Simulation summary

1. orthorhombic CoTaGe [#62]: r²SCAN volume per atom 13.8 A^3/atom
2. monoclinic Zn8Pd8Ba8H [#8], no spin: r²SCAN volume per atom 24.6 A^3/atom
3. monoclinic ScBiO4 [#13]: HSE06+D3 volume per atom 12.2 A^3/atom
4. rutile MnO2: B3LYP volume per atom 9.3 A^3/atom [experiment: volume = 9.30 Å³/atom (diffraction)]
5. Sr2RhZn [R3m]: r²SCAN volume per atom 32.5 A^3/atom
6. Sc31RhAg32 [Im-3m]: r²SCAN volume per atom 19.7 A^3/atom
7. orthorhombic Ga3Co4Mn [#47]: r²SCAN volume per atom 11.7 A^3/atom
8. orthorhombic Cu3Ni3Ti2 [#25]: revTPSS volume per atom 11.8 A^3/atom
9. Dion–Jacobson Nb3Ba2CsO10: r²SCAN volume per atom 15.6 A^3/atom [experiment: volume = 15.40 Å³/atom (diffraction)]
10. monoclinic VBi7Sb24Se48 [#8]: r2SCAN+rVV10 volume per atom 28.3 A^3/atom
11. tetragonal BeCu2SiTe4 [#82]: r2SCAN+rVV10 volume per atom 24.8 A^3/atom
12. triclinic Zn2C8O8N12H20ICl3 [#1]: HSE06+D3 volume per atom 10.8 A^3/atom
13. rhombohedral HfLi2I6 [#148]: r2SCAN+D4 volume per atom 34.8 A^3/atom
14. orthorhombic SnIn2O5 [#58]: r²SCAN volume per atom 16.4 A^3/atom
15. tetragonal OsY2 [#140]: r²SCAN volume per atom 24.5 A^3/atom
16. orthorhombic GaY2As [#63]: r2SCAN+rVV10 volume per atom 24.3 A^3/atom
17. hexagonal AlLu4N3 [#194]: r²SCAN volume per atom 15.8 A^3/atom
18. AgAlGeSe4 [I-4]: r2SCAN+rVV10 volume per atom 24.8 A^3/atom
19. tetragonal Au4Pd4Sc [#139]: r²SCAN volume per atom 16.4 A^3/atom
20. orthorhombic TaTe3 [#63]: r2SCAN+rVV10 volume per atom 26.9 A^3/atom
21. stannite HgCu2GeTe4: HSEsol volume per atom 27.8 A^3/atom
22. triclinic W12NbSc7O48 [#1]: r²SCAN volume per atom 18.4 A^3/atom
23. orthorhombic ordered BiSI0.5Cl0.5 [#25]: r2SCAN+D4 volume per atom 31.9 A^3/atom
24. tetragonal AlZnPt2 [#139], no spin: r²SCAN volume per atom 14.2 A^3/atom